Calculated properties

Hf2N4NbV [C2/m, no. 12], uniaxially strained by -0.8% along [010]
functional: SevenNet-l3i5 (machine-learned potential)
energy relative to the unstrained cell: 0.529 meV/atom
uniaxial stress, positive in tension: -1.941 GPa

Ba3Hf3Mg2Sb10 [Amm2, no. 38]
functional: r2SCAN+rVV10
remark: doubtful: it includes the strain energy of another functional's geometry
energy of formation: -0.46 eV/atom

Li2SiO3 [Cmc21]
functional: GGA-PBE
volume: 10.1 Å³/atom
measured: volume = 9.83 Å³/atom (298 K, diffraction)

ZnTlGaO4 [R3m], +2% uniaxial strain along [11-20]
functional: GGA-PBEsol
remark: doubtful: the gap is so narrow that the bands may be inverted
mean electron mass: 0.10 m_e

C4Cs4CuRh [P-3m1, no. 164], +4.5% biaxial strain in (11-20), no Poisson relaxation
functional: vdW-DF
remark: doubtful
mean electron mass: 0.62 m_e

CN2NbW2 [P3m1, no. 156], under 2 GPa
functional: BLYP
density of states within about 0.4 eV of the Fermi level: 0.514 states/eV per atom

MoO9W2 [Cmmm, no. 65], +1.2% isotropic strain within the (001) plane
functional: GGA-PBEsol
computed band gap: 0.23 eV

CdS5TeZn5 [P3m1, no. 156]
functional: Stillinger-Weber (force field)
lowest optical phonon at the zone centre (negative if imaginary): 36.24 cm⁻¹